Calculated properties

GaIn₂N₃ [P3̄m1] (under 20 GPa) was studied in DFT (PBEsol), where its lowest optical-branch frequency at the BZ center (negative for an imaginary mode) equals 128.0 1/cm, its isotropic average of the lattice thermal conductivity tensor at 300 K equals 14.96 W m⁻¹ K⁻¹, its κL (⊥ c, 300 K) equals 13.90 W m⁻¹ K⁻¹, its phonon thermal conductivity along the c-axis at 300 K equals 17.07 W m⁻¹ K⁻¹ and its average κL at 300 K (isotopically pure) equals 15.02 W m⁻¹ K⁻¹.

Rb2AuCuS2 [C2/m] was studied in r2SCAN meta-GGA, where its ΔHf equals -0.89 eV/atom.

InGa4P3Sb2 [R3m] (+3% biaxial strain in the (0001) plane) was studied in SG4 (remark: doubtful: differences from other cells or methods may come from unequal k-meshes, smearings or other settings; without LO-TO splitting), where its maximum zone-center phonon frequency (no LO-TO splitting) equals 348 1/cm.

Tl₂S (thallium(I) sulfide) [P3̄m1] was studied in r2SCAN meta-GGA, where its volume equals 31.9 Å3/atom. In experiments on it, the volume is 28.71 Å³/atom (diffraction).

Hg₄Mg₂SSe₄Te [C2/m] was studied in DFT-LDA (remark: doubtful: the cell isn't fully relaxed), where its volume equals 22.2 Å3/atom.

Within MACE-MPA-0 (machine-learned potential), KNaO₂Tl₂ [Cm] (remark: without LO-TO splitting) is found to have a maximum zone-center phonon frequency (no LO-TO splitting) of 337 1/cm.

Within r2SCAN meta-GGA, Co₃Ge₄La₂Mn [C222] is found to have an electronic DOS in a window of about ±0.4 eV centered on the Fermi energy of 0.713 states/eV per atom, a spin polarisation in the vicinity of the Fermi level of -18.61 %, a max. Γ phonon freq. (computed cell) of 268.9 1/cm and a largest local spin magnetic moment μ_spin of 3.757 μB.

Within TPSS, Mo₂Si [P6̄2m] is found to have an electronic DOS in a window of about ±0.2 eV centered on the Fermi energy of 0.607 states/eV per atom.